MnPd8 (I4/mmm, no. 139), alternating spin-up and spin-down (101) planes | DFT-PBEsol | magnetic moment 0.0 μB/atom
Co4PSi3Y2 (P4mm, no. 99), uniaxial [110] strain of +1% | DFT-r2SCAN | lattice constant a 3.885 Å | lattice constant c 9.496 Å | density 6.125 g/cm³ | mean distance to the nearest neighbour 2.394 Å | shortest distance from P to its first shell of neighbours 2.221 Å | longest distance from P to its first shell of neighbours 2.456 Å
wurtzite zinc sulfide, -3% isotropic strain within the (11-20) plane | DFT-PBEsol | electron effective mass 0.18 m_e [experiment: unstrained ZnS (P63mc): electron mass = 0.28 m_e (experimental value quoted from Madelung's 1992 compilation)]
KNbO3 (Amm2), at 7.5 GPa | AM05 | electron effective mass 0.42 m_e
ordered Nb0.5Ta0.5 (Cmmm, no. 65) | DFT (LDA) | density of states within about 0.2 eV of the Fermi level 1.460 states/eV per atom | mean Fermi velocity 5.231 10⁵ m/s
Co2NiRu (Cm, no. 8) | DFT (LDA) | density of states within about 0.2 eV of the Fermi level 1.555 states/eV per atom | mean Fermi velocity 2.347 10⁵ m/s | spin polarisation near the Fermi level -7.93 % | largest spin moment on one atom 1.006 μB
CsMnBr3 (P63/mmc), -1% biaxial strain in the (0001) plane | HISS (remark: not the ground state) | largest spin moment on one atom 4.654 μB [experiment: unstrained CsMnBr3 (P63/mmc): ordered moment = 3.3 μB (for Mn, extrapolated to 0 K, by neutron scattering)]
LiNi5P (P4/mmm, no. 123), uniaxial [110] strain of +3% | r2SCAN-L | density of states within about 0.2 eV of the Fermi level 0.953 states/eV per atom | spin polarisation near the Fermi level -48.76 % | largest spin moment on one atom 0.326 μB
Pt2TaTi5 (P-4m2, no. 115) | vdW-DF-cx (remark: doubtful: it includes the strain energy of another functional's geometry) | formation energy -0.6 eV/atom
FeTa7 (Im-3m, no. 229) | DFT-HSE06 | bulk modulus 203 GPa
Co2HfS8Zr2 (C2/m, no. 12) | DFT (LDA) | density of states within about 0.4 eV of the Fermi level 0.485 states/eV per atom
Na2CrO4 (sodium chromate) (R-3, no. 148), +1% isotropic strain within the (0001) plane | DFT-r2SCAN | strain normal to the (0001) plane -0.475 %
ReS2Se2Sn (C2/m, no. 12) | DFT-HSE06 (remark: doubtful: it includes the strain energy of another functional's geometry) | formation energy -0.3 eV/atom
ordered In0.25Al0.75P0.25Sb0.75 (R3m, no. 160) | SevenNet-l3i5 (machine-learned potential) | formation energy -0.2 eV/atom
MgO (Fm-3m) | SevenNet-l3i5 (machine-learned potential) | bulk modulus 134 GPa [experiment: bulk modulus = 160 GPa (periclase, single crystal, 298 K, adiabatic)]
C14H20CuF12N2O2 (P2/c, no. 13) | PBEsol+SOC | largest spin moment on one atom 0.530 μB | largest orbital moment on one atom, in size 0.020 μB
AgGaSe2O8 (C2/m) | DFT-PBEsol | volume 13 Å³/atom
Ca2Ag2AlSn3 (Cm), at 0.5 GPa | PBEsol+D3(BJ) | computed band gap 0.0 eV
YTi2Co2 (I4/mmm) | DFT-r2SCAN | density of states within about 0.2 eV of the Fermi level 0.762 states/eV per atom
ordered AlP0.5As0.25Sb0.25 (P3m1, no. 156) | optPBE-vdW | volume 24 Å³/atom
CGa2Sr4 (I41/amd, no. 141) | SevenNet-l3i5 (machine-learned potential) | volume 31 Å³/atom
double perovskite CaIrO6Sr2 | DFT-PBEsol (remark: not the ground state; doubtful: differences from other cells or methods may come from unequal k-meshes, smearings or other settings) | largest spin moment on one atom 1.200 μB [experiment: ordered moment = 1.33 μB (powder, for Ir, neutron diffraction)]
ZrFeCo4 (F-43m) | DFT-r2SCAN | density of states within about 0.2 eV of the Fermi level 0.760 states/eV per atom | spin polarisation near the Fermi level -47.36 % | largest spin moment on one atom 3.084 μB
Al2Mg3O6 (R3m, no. 160) | DFT-r2SCAN | electron effective mass 0.37 m_e
CsI6RbSn (P4/nmm, no. 129) | LAK | volume 46 Å³/atom
N2Sc3Sn2Ti (P3m1, no. 156), +0.8% isotropic strain within the (0001) plane | DFT-PBEsol | volume 16 Å³/atom
BrF2I3Na2 (I4mm, no. 107) | WC | computed band gap 0.7 eV
Mg3Y4Sn (R-3m), -0.8% uniaxial strain along [11-20] | PET-OMAD-S (machine-learned potential) | volume 26 Å³/atom
CoFe3Mn2 (C2/m, no. 12), +1.6% isotropic strain within the (001) plane | DFT-r2SCAN | density of states within about 0.2 eV of the Fermi level 1.010 states/eV per atom | spin polarisation near the Fermi level -16.47 % | largest spin moment on one atom 3.014 μB
Ta3N5 (Cmcm), +3% uniaxial strain along [001], other dimensions held | DFT-PBEsol | hole mass (harmonic mean over directions) 0.530 m_e | energy relative to the unstrained cell 13.42 meV/atom | uniaxial stress, positive in tension 11.20 GPa
Co4NbRu (F-43m, no. 216), +1.5% isotropic strain within the (111) plane | rSCAN | magnetic moment 1.2 μB/atom
ordered Ga0.5Al0.5BP2 (P3m1, no. 156) | PET-MAD-S 1.6 (machine-learned potential) | elastic constant C44 63.78 GPa | Poisson's ratio (Hill average) 0.215 | Vickers hardness (empirical estimate) 11.62 GPa | longitudinal speed of sound in a polycrystal 8.175 km/s | transverse speed of sound in a polycrystal 4.924 km/s | elastic Debye temperature 645.5 K